At the r2SCAN level, NbPb₂ (Fddd, orthorhombic) shows a V/N of 24 Å3/atom.

At the HISS+SOC level, CdHg3Te4 (I-42m) (-1% biaxial strain in the (100) plane) shows a V/N of 34 Å3/atom.

At the EAM (force field) level, TaW₃Cu₂ (Cmmm, orthorhombic) (remark: doubtful: it relaxed to a cell whose proportions differ from the given one's by over 8%) shows a V/N of 15 Å3/atom.

According to PET-OMat-S+D3(BJ) (machine-learned potential), C14H8O2 (P21/c) (at 0.5 GPa) (remark: doubtful: it relaxed to a cell whose proportions differ from the given one's by over 8%) has a V/N of 9 Å3/atom. Measurements on C14H8O2 (P21/c) at ambient pressure find a volume of 9.93 Å³/atom (260 K, diffraction).

According to CHGNet 0.3.0 (machine-learned potential), Sr₃MoO₆ (P2₁/c, monoclinic) (-1% biaxial strain in the (100) plane) has a V/N of 15 Å3/atom.

At the r²SCAN+D3(BJ) level, InSb₂Se₄ (C2/m, monoclinic) (C2/m order with 40% unlike pairs) shows a V/N of 26 Å3/atom.

At the rigid-ion Morse (force field) level, Mg₄TiSnO₈ (P1̄, triclinic) (-0.5% biaxial strain in the (001) plane) shows a V/N of 12 Å3/atom.

At the PBEsol level, Cu₂ZnGa₂S₅ (Cm, monoclinic) shows a V/N of 18 Å3/atom.

At the MACE-MPA-0 (machine-learned potential) level, HgZn₃S₂Se₂ (R3m, rhombohedral) (-1% biaxial strain in the (0001) plane) shows a V/N of 23 Å3/atom.

At the PBEsol+D3(BJ) level, Sb2O2Se (Immm) shows a V/N of 20 Å3/atom.

At the r²SCAN+rVV10 level, BaO₄ (P2/m, monoclinic) shows a V/N of 15 Å3/atom.

At the HSE06 level, ZrTi₂Pt₂NiGe₃ (P1, triclinic) (P1 order with 50% unlike pairs) shows a V/N of 17 Å3/atom.

According to PET-OMat-S+D3(BJ) (machine-learned potential), gamma-selenium dioxide (Pmc2₁, orthorhombic) (-1% biaxial strain in the (001) plane) has a V/N of 14 Å3/atom. In experiments on unstrained SeO2 (P42/mbc), the volume is 14.75 Å³/atom (286 K, diffraction).

According to r²SCAN+D3(BJ), MoSSe (Cm) has a V/N of 19 Å3/atom.

At the PET-OMAD-S (machine-learned potential) level, SnGeSe₂ (Imma, orthorhombic) shows a V/N of 24 Å3/atom.

According to PBEsol, PuIn₂ (Cmmm, orthorhombic) (remark: not the ground state) has a V/N of 24 Å3/atom.

At the SevenNet-l3i5 (machine-learned potential) level, ScInN2 (P3m1) (-2.4% uniaxial strain along [0001]) shows a V/N of 15 Å3/atom.

At the PET-MAD-S 1.6 (machine-learned potential) level, Mg₃P₂O₈ (Cmce, orthorhombic) (+1% biaxial strain in the (001) plane) shows a V/N of 10 Å3/atom. As measured, unstrained Mg3P2O8 (P21/c) has a volume of 12.18 Å³/atom (diffraction).

According to PBEsol, MnFe5Ni2 (P4/mmm) has a V/N of 11 Å3/atom.

At the PBEsol level, K2BaMnV2O8 (P-3m1) (+2% biaxial strain in the (11-20) plane) shows a V/N of 15 Å3/atom. Experimentally, unstrained K2BaMnV2O8 (P-3m1) has a volume of 15.02 Å³/atom (293 K, diffraction).

At the r²SCAN+rVV10 level, Pb₄Cd₂O₄BrCl₃ (P1, triclinic) (+1.5% biaxial strain in the (010) plane) shows a V/N of 22 Å3/atom.

At the PBEsol level, Rh₂Mg₂Sn (P3̄m1, trigonal) shows a V/N of 18 Å3/atom.

At the MACE-MPA-0 (machine-learned potential) level, In₂Al₂NAs₃ (Pmm2, orthorhombic) (-2% uniaxial strain along [001]) shows a V/N of 22 Å3/atom.

According to SevenNet-0+D3(BJ) (machine-learned potential), Cd₃ZnS₃Te (P3m1, trigonal) (+2% uniaxial strain along [11-20]) has a V/N of 26 Å3/atom.